Calculated properties

A sheet of Tl2O (+1.5% biaxial strain in its plane) was studied in HSE06@PBE, where its computed band gap equals 1.58 eV. Within PBE0@PBE, monoclinic SSeSn (C2/m) (+1% uniaxial strain along [010], other dimensions held) is found to have a computed band gap of 2.00 eV. In the lab, SSeSn (alloy, P-3m1) shows a band gap of 1.59 eV (nanostructure, diffuse reflectance). Within DFT-LDA, rhombohedral ordered AlP0.5As0.5 (R3m) is found to have a computed band gap of 1.23 eV. Al2NP (P-6m2) was studied in PBE0, where its computed band gap equals 1.97 eV. Within GW (G₀W₀@PBEsol), rhombohedral ordered Sc0.5In0.5N (R-3m) is found to have a computed band gap of 2.98 eV. rhombohedral Cl9In5 (R-3c) (-1.2% biaxial strain in the (0001) plane) was studied in DFT-LDA (remark: doubtful: the k-points may have missed a band edge, or a crossing of bands), where its computed band gap equals 2.57 eV. Within B3LYP, wurtzite GaN (P63mc) is found to have a computed band gap of 3.64 eV. Measurements on GaN (P63mc) find a band gap of 3.45 eV (wurtzite, 298 K). Within HSE06@PBE, orthorhombic GeO6Si2 (C222) (at 5 GPa) is found to have a computed band gap of 6.73 eV. Within GW (G₀W₀@LDA), cubic O3SrTi is found to have a computed band gap of 3.39 eV. Experiment gives it a band gap of 3.3 eV (cubic perovskite, indirect, approximate). orthorhombic ordered In0.25Al0.75As (Amm2) was studied in HSE03, where its computed band gap equals 1.76 eV. tetragonal O6PbSrTi2 (P4mm) was studied in HSEsol, where its computed band gap equals 3.23 eV. As measured, Pb0.5Sr0.5TiO3 (alloy) has an optical gap of 3.55 eV (film). Within PBE0, orthorhombic O4SiTi (Cmmm) is found to have a computed band gap of 3.41 eV. cinnabar-type HgSe (+0.75% biaxial strain in the (0001) plane) was studied in HSEsol, where its computed band gap equals 1.17 eV. When unstrained HgSe (F-43m) is measured, the band gap is 0.0 eV (zero-gap material). hexagonal ReS4V (P-6m2) (on the lattice of WReS4) was studied in DFT-LDA, where its computed band gap equals 0.00 eV. monoclinic Ca5CdO6 (Cm) (+1.5% uniaxial strain along [100]) was studied in GGA-PBE, where its computed band gap equals 2.45 eV. Within vdW-DF-cx, monoclinic Ba2O9SrTi3 (Pm) is found to have a computed band gap of 2.05 eV.